{"formula": "rhombohedral perovskite lanthanum aluminium oxide", "case": "[0001] axis strained uniaxially by +1%", "xc": "DFT-PBEsol", "lattice constant a [Å]": 5.342, "lattice constant c [Å]": 13.18, "density [g/cm³]": 6.543, "mean distance to the nearest neighbour [Å]": 2.018, "shortest distance from La to its first shell of neighbours [Å]": 2.480, "longest distance from La to its first shell of neighbours [Å]": 2.862, "experiment": "unstrained LaAlO3 (rhombohedral perovskite, R-3c): density = 6.51 g/cm³; unstrained LaAlO3 (rhombohedrally distorted perovskite, R-3c): a = 3.79 Å (pseudo-cubic cell)"}
{"formula": "PtHf4C4Sn", "sg": "P3m1, trigonal", "xc": "DFT-PBEsol", "volume [Å³/atom]": 17.2}
{"formula": "SnSi2CGe2", "sg": "P3m1, trigonal", "xc": "DFT-PBE", "density of states within about 0.2 eV of the Fermi level [states/eV per atom]": 0.275}
{"formula": "ErSi2", "sg": "P6/mmm", "case": "-1% uniaxial strain along [0001]", "xc": "DFT-PBEsol", "lattice constant a [Å]": 4.031, "lattice constant c [Å]": 3.765, "density [g/cm³]": 7.001, "mean distance to the nearest neighbour [Å]": 2.549, "shortest distance from Si to its first shell of neighbours [Å]": 2.327, "longest distance from Si to its first shell of neighbours [Å]": 2.327, "experiment": "unstrained ErSi2 (AlB2 type, P6/mmm): a = 3.79, c = 4.085 Å; unstrained ErSi2 (P6/mmm): density = 7.31 g/cm³ (X-ray density)"}
{"formula": "Mg2Zn2S3Se", "sg": "P1", "case": "Cm order with 58% unlike pairs", "xc": "DFT-r2SCAN", "lattice constant a [Å]": 3.952, "lattice constant b [Å]": 6.844, "lattice constant c [Å]": 6.853, "density [g/cm³]": 3.367, "mean distance to the nearest neighbour [Å]": 2.380}
{"formula": "AuTe2I", "sg": "Pmma", "case": "-3% biaxial strain in the (001) plane, other dimensions held", "xc": "DFT-PBE", "energy relative to the unstrained cell [meV/atom]": 15.06, "mean in-plane stress, positive in tension [GPa]": -2.698}
{"formula": "yttrium indium aluminum oxide YIn2AlO6", "sg": "R3, rhombohedral", "case": "[0001] axis strained uniaxially by +0.8%", "xc": "SCAN", "volume [Å³/atom]": 12.0}
{"formula": "InB5N3As3", "sg": "Cm", "xc": "PET-OMAD-S (machine-learned potential)", "remark": "without LO-TO splitting", "highest zone-center phonon [cm-1]": 1272}
{"formula": "ordered Mo0.5W0.5Co2", "sg": "F-43m, cubic", "xc": "PET-OMat-S (machine-learned potential)", "remark": "without LO-TO splitting", "highest zone-center phonon [cm-1]": 394}
{"formula": "Sc2O2S", "sg": "I4/mmm", "xc": "rSCAN", "volume [Å³/atom]": 14.0, "experiment": "Sc2O2S (P63/mmc): volume = 13.43 Å³/atom (diffraction)"}
{"formula": "Cd2HgZnS4", "sg": "P3m1", "case": "-0.8% biaxial strain in the (0001) plane", "xc": "DFT-PBE", "theoretical smallest direct gap [eV]": 0.646}
{"formula": "SnSb2Te4", "case": "sheet, +6% uniaxial strain in its plane, at right angles to a shortest lattice vector", "xc": "PBE0@PBE", "theoretical band gap [eV]": 0.89}
{"formula": "Na12Au2CuAgO8", "sg": "Amm2, orthorhombic", "xc": "DFT-PBEsol", "remark": "doubtful: it includes the strain energy of another functional's geometry", "formation energy [eV/atom]": -1.09}
{"formula": "KTaO3", "sg": "Pm-3m", "case": "-3% uniaxial strain along [111]", "xc": "DFT-PBE", "energy relative to the unstrained cell [meV/atom]": 9.691, "uniaxial stress, positive in tension [GPa]": -7.745}
{"formula": "LaAgSeTe", "sg": "R3m, rhombohedral", "xc": "PET-MAD-S 1.6+D3(BJ) (machine-learned potential)", "remark": "doubtful: it relaxed to a cell whose proportions differ from the given one's by over 8%", "formation energy [eV/atom]": -1.31}
{"formula": "Mn-Hg-Pb compound Mn4HgPb", "sg": "P-6m2, hexagonal", "xc": "DFT-PBEsol", "lattice constant a [Å]": 4.546, "lattice constant c [Å]": 5.461, "density [g/cm³]": 10.66, "mean distance to the nearest neighbour [Å]": 2.623, "shortest distance from Hg to its first shell of neighbours [Å]": 2.625, "longest distance from Hg to its first shell of neighbours [Å]": 2.933}
{"formula": "Nb-Ru-Mo compound NbRuMo2", "sg": "Fm-3m, cubic", "xc": "DFT-PBE", "bulk modulus [GPa]": 244}
{"formula": "CuPt-ordered GaP0.5As0.5", "xc": "DFT-PBE", "volume [Å³/atom]": 22.3}
{"formula": "bcc elemental tantalum", "xc": "CHGNet 0.3.0 (machine-learned potential)", "shear modulus (Hill average) [GPa]": 26.91, "Young's modulus (Hill average) [GPa]": 77.17, "elastic constant C11 [GPa]": 225.4, "elastic constant C12 [GPa]": 179.6, "elastic constant C44 [GPa]": 29.94, "Poisson's ratio (Hill average)": 0.434, "experiment": "shear modulus = 70 GPa, Young's modulus = 189 GPa (bcc), C11 = 260.23 GPa (cubic, single crystal, 298 K), C12 = 157 GPa (cubic, single crystal, 298 K, adiabatic), C44 = 82.5 GPa (single crystal, 293 K, adiabatic), Poisson's ratio = 0.35 (body-centered cubic)"}
{"formula": "Ga4Al2P5As", "sg": "Pmm2, orthorhombic", "xc": "DFT-PBEsol", "theoretical smallest direct gap [eV]": 1.454}
{"formula": "molybdenum vanadium selenide MoVSe4", "sg": "P-6m2, hexagonal", "case": "lattice fixed to that of MoVS4", "xc": "DFT-PBE", "magnetic moment [μB/atom]": 0.13}
{"formula": "AlN", "sg": "F-43m", "case": "+1% biaxial strain in the (111) plane", "xc": "GW (G0W0 from PBE)", "theoretical band gap [eV]": 4.61, "experiment": "unstrained AlN (zincblende, F-43m): band gap = 5.34 eV"}
{"formula": "VSn3S6Se2", "sg": "P2/m, monoclinic", "case": "-0.8% (001) biaxial strain", "xc": "PBE+D3(BJ)", "volume [Å³/atom]": 21.8}
{"formula": "BaNbPO2", "sg": "P4/mmm, tetragonal", "xc": "DFT-r2SCAN", "theoretical band gap [eV]": 0.00}